DFT results

formula, symmetry, case, functional, remark, result, lab value
cubic perovskite BaMnO3, -, -, r2SCAN+U, -, highest magnetic moment on any atom 2.60 Bohr magnetons; saturation magnetisation μ_0M_s 0.00 T; min(E_non-FM) − EFM -25 meV per magnetic atom, "BaMnO3 (hexagonal, P63/mmc): ordered moment = 3 μB (for Mn, 1.8 K)"
L21 Ni2NbAl, -, (110)-oriented surface, "RPA, on RPBE's structures", -, ΔE_ads of CO at the RPA level -1.92 eV, -
tetragonal NbBe8Sn7As16, I-4, -, r2SCANh, -, density 5.18 g/cm^3; energy above the lowest-energy combination of other phases 67 meV/atom, -
hexagonal PaPt3, P63/mmc, -, r²SCAN, -, cell volume per atom 18.0 Å³/atom, -
cubic CuGaCr4S8, F-43m, -, r²SCAN, -, highest magnetic moment on any atom 2.73 Bohr magnetons; saturation magnetisation μ_0M_s 0.00 T; min(E_non-FM) − EFM -3 meV per magnetic atom, "ordered moment = 2.47 μB (for Cr, 2 K, powder neutron diffraction)"
monoclinic BaAs2, Pc, (001)-oriented surface, r2SCAN+rVV10, may be polar, surface formation energy 0.65 J/m², -
cubic ScW2, Fd-3m, -, r²SCAN, −1.42 eV on another face, NH3 adsorption energy using the regularized-restored SCAN (r²SCAN) functional -1.16 eV, -
tetragonal ordered Cd0.5Zn0.5S, P-4m2, -, r2SCAN+rVV10, -, density 4.56 g/cm^3; energy above the lowest-energy combination of other phases 18 meV/atom; cohesive energy 3.14 eV/atom, -
Zn2TeSe, R3m, Cu on Zn's site, "the study of a defect (r2SCAN+rVV10, against HSE06's band edges, with one trapped carrier's self-interaction removed)", -, "E_form (mid-gap Fermi level, growth conditions favoring the defect) 0.11 eV; mid-gap defect formation energy minimised over sites and allowed chemical potentials 0.11 eV", -
tetragonal Sr23Ca8MoO32, P4/mmm, -, r²SCAN, -, G-modulus 62 GPa; tensile modulus 155 GPa, -
hexagonal CaGa2, P63/mmc, -, r²SCAN, -, cell volume per atom 21.0 Å³/atom, -
trigonal CdHfN2, P3m1, -, r²SCAN, -, G-modulus 64 GPa; tensile modulus 171 GPa, -